Computed values

compound	symmetry	case	observed	functional	remark	result
alpha-zinc pyrovanadate	-	-	-	HSE12s	-	theoretical E_g^dir 4.397 eV
potassium hexafluorotantalate(V)	P42/mcm	-	-	HSE06	-	theoretical E_g^dir 8.736 eV; C11 27.71 GPa; C12 14.84 GPa; C13 11.71 GPa; C33 24.23 GPa; C44 0.07 GPa
ZnPbSSe	P63mc	-	-	SCAN	-	theoretical E_g^dir 1.814 eV
Sr2CN2H2	P-3m1	-	-	PBEsol	-	theoretical E_g^dir 3.510 eV
Zn4S2SeTe	P3m1	+2% [0001] uniaxial strain, lateral dimensions fixed	-	GLLB-SC	-	theoretical E_g^dir 0.640 eV
Ta2O5	C2/m	+2.4% uniaxial strain along [001], other dimensions held	unstrained Ta2O5 (Amm2): band gap 4.0 eV (powder, diffuse reflectance)	evGW@r2SCAN	-	theoretical E_g^dir 6.210 eV
C2N2Te3	Pnma	at 2 GPa	-	HSE06	-	theoretical E_g^dir 2.170 eV
stibnite diantimony trisulfide	-	[001] axis strained uniaxially by -0.75%	unstrained Sb2S3 (Pnma): smallest direct gap 1.72 eV (single crystal, optical absorption)	HSE06+D3(BJ)	-	theoretical E_g^dir 1.970 eV
CuAuBr6	R-3	-1% biaxial strain parallel to (0001)	-	r2SCAN	doubtful: the gap is so narrow that the bands may be crossed or inverted	theoretical E_g^dir 0.074 eV
C2I4O2Pt2	C2/c	under 4 GPa	-	GW (G0W0 from r2SCAN)	-	theoretical E_g^dir 2.673 eV
Sc2O3	Pbca	+3.6% biaxial strain in the (100) plane	unstrained Sc2O3 (Ia-3): band gap 5.7 eV	r2SCAN+D3(BJ)	-	theoretical E_g^dir 4.440 eV
TiCs2ClBr5	I4mm	-	-	HSE06	-	theoretical E_g^dir 2.838 eV
Pt2K2RbCsTe4	C2	+1% equibiaxial strain in (010), other strain components zero	-	HSE06	-	theoretical E_g^dir 1.998 eV; elastic strain energy 1.569 meV/atom; avg. in-plane stress (+ = tension) 0.695 GPa
Ga4InN5	Cm	-	Ga4InN5 (alloy, P63mc): band gap 2.58 eV (film, 51 nm, band-edge photoluminescence peak)	revPBE0	-	theoretical E_g^dir 2.953 eV
Bi2TeO6	Cmce	-	-	HSE06	-	theoretical E_g^dir 2.815 eV; median photon energy hν for optical transitions 8.289 eV
CdMgSeTe	R3m	+2% biaxial strain parallel to (10-10)	-	GW (G0W0 from r2SCAN)	-	theoretical E_g^dir 1.937 eV
Ag2VPO6	C2/m	+1% biaxial strain in the (100) plane	-	HSE06	-	theoretical E_g^dir 3.461 eV; elastic strain energy 1.198 meV/atom; avg. in-plane stress (+ = tension) 1.822 GPa
C4H4As8	P21/c	-	-	r2SCAN	-	theoretical E_g^dir 0.863 eV
La3AsS3	P21/m	-	-	r2SCAN	-	theoretical E_g^dir 0.610 eV
FeBr3	R-3	at 2 GPa	-	rVV10	-	theoretical E_g^dir 0.303 eV
2H-CuScO2	-	[0001] axis strained uniaxially by +1.5%	unstrained CuScO2 (3-layer polytype, R-3m): optical gap 3.88 eV (powder, UV-vis absorption spectra)	r2SCAN	-	theoretical E_g^dir 2.590 eV
C7H5Br2NO2	P-1	-	-	PBEsol+D3	-	theoretical E_g^dir 2.772 eV
Ti2Si5C7	R3m	-0.75% biaxial strain parallel to (0001)	-	HSE06	-	theoretical E_g^dir 1.865 eV
Li2InNaRb4Te4	I-42m	-	-	HSE06	-	theoretical E_g^dir 1.887 eV; hole effective mass m_h* harmonically averaged over directions 0.652 m_0